C16H12CoN8 (P-1): calculated and measured properties

### Volume
| source | value | notes |
|---|---|---|
| experiment | 11.13 Å³/atom | 293 K, diffraction |
| r2SCAN+rVV10 | 10.46 Å³/atom | calculated |